{"compound": "tetragonal barium magnesium tungstate (Ba2MgWO6)", "space_group": "P4/mmm", "system": "P4/mmm configuration, 33% heteroatomic pairs", "method": "DFT (PBEsol)", "energy relative to the Fm-3m ordering [meV per atom]": 194.9}
{"compound": "tetragonal Ni-Cu compound Ni4Cu3", "space_group": "I4/mmm", "method": "EAM (force field)", "lowest optical phonon frequency at Γ (imaginary shown as negative) [cm^-1]": 83.57}
{"compound": "cubic Cs2RbAsF6", "space_group": "Fm-3m", "system": "(110) in-plane biaxial strain of -2.4%", "method": "DFT (PBEsol)", "cell volume per atom [Å³ per atom]": 20.3}
{"compound": "SnPTe3", "space_group": "P21/m", "method": "TPSS", "remark": "doubtful: it includes the strain energy of another functional's geometry", "E_form [eV/atom]": -0.02}
{"compound": "monoclinic Ta3Si5Ge", "space_group": "C2", "method": "DFT (PBEsol)", "remark": "without LO-TO splitting", "highest phonon wavenumber at q = 0 (without LO–TO splitting) [cm^-1]": 407}
{"compound": "tetragonal Rh-Co compound Rh5Co", "space_group": "P4/mmm", "system": "-1% strain applied along the [001] axis", "method": "DFT (PBEsol)", "computed band gap [eV]": 0.00}
{"compound": "rhombohedral SnSi5C6", "space_group": "R3", "system": "-1% strain applied along the [0001] axis", "method": "r²SCAN+rVV10", "electron effective mass [mₑ]": 0.38}
{"compound": "cubic Zr-Ru-Co-Ga compound ZrRuCoGa", "space_group": "F-43m", "method": "OFR2", "DOS near EF (about ±0.4 eV) [states/eV per atom]": 0.266}
{"compound": "tetragonal tin zirconium lead oxide Sn2ZrPbO6", "space_group": "P4mm", "method": "HSE06 hybrid DFT", "lattice constant a [Å]": 4.115, "lattice parameter c [Å]": 8.299, "D_calc [g/cm³]": 7.465, "avg. NN distance rNN [Å]": 2.124, "shortest bond length from Zr to its first coordination sphere [Å]": 1.993, "distance from Zr to its farthest first-shell neighbor [Å]": 2.194}
{"compound": "tetragonal Sn2GeSiP4", "space_group": "I-4", "method": "r2SCAN meta-GGA", "D_calc [g/cm³]": 4.326, "avg. NN distance rNN [Å]": 2.404, "lattice constant a [Å]": 6.584, "lattice parameter c [Å]": 8.182, "mean bond length between the Sn site and its 4 nearest neighbours [Å]": 2.833}
{"compound": "hexagonal Ti-Zn-Al compound TiZnAl", "space_group": "P6_3/mmc", "method": "DFT (PBEsol)", "D_calc [g/cm³]": 5.146, "avg. NN distance rNN [Å]": 2.581, "lattice constant a [Å]": 4.240, "lattice parameter c [Å]": 5.813, "mean bond length between the Zn site and its 11 nearest neighbours [Å]": 2.749}
{"compound": "hexagonal U-Au compound UAu2", "space_group": "P6/mmm", "method": "DFT-LDA", "remark": "not the ground state", "DOS near EF (about ±0.2 eV) [states/eV per atom]": 1.729, "average Fermi velocity [10⁵ m/s]": 1.745, "spin polarisation in the vicinity of the Fermi level [%]": 73.04, "largest local magnetic moment (spin contribution) [Bohr magnetons]": 1.719, "experimental value": "ordered moment = 1 μB (for U, 2 K, magnetometry and neutron diffraction)"}